Calculated properties

MACE-MPA-0 (machine-learned potential) gives the (100) surface of ZrO2 in P42/nmc (5.4 Å film) an E_surf of 1.49 J m-2. As measured, ZrO2 (tetragonal, P42/nmc) has a mean surface energy of 0.9 J/m² (powder, nanostructure, surface enthalpy, nanocrystalline, area from XRD crystallite size, oxide melt solution calorimetry).
DFT (PBEsol) predicts that dinickel boride in I4/mcm, tetragonal has a volume of 8.5 Å³/atom. In the lab, it shows a volume of 8.82 Å³/atom (diffraction).
DFT (r2SCAN) gives a Sb atom occupying a Ni lattice site (Sb_Ni) in nickel(II) oxide in R-3m, rhombohedral (1 out of 14) (remark: doubtful: the moment doesn't fit the electron count, so bands are partly filled on this k-mesh) a total spin moment m_s of the cell of 2.112 μB and a maximum atom-resolved spin moment of 1.551 μB.
MACE-MPA-0+D3(BJ) (machine-learned potential) gives CaCu2O2 in I4_1/amd, tetragonal a formation energy from the elements of -1.52 eV atom⁻¹.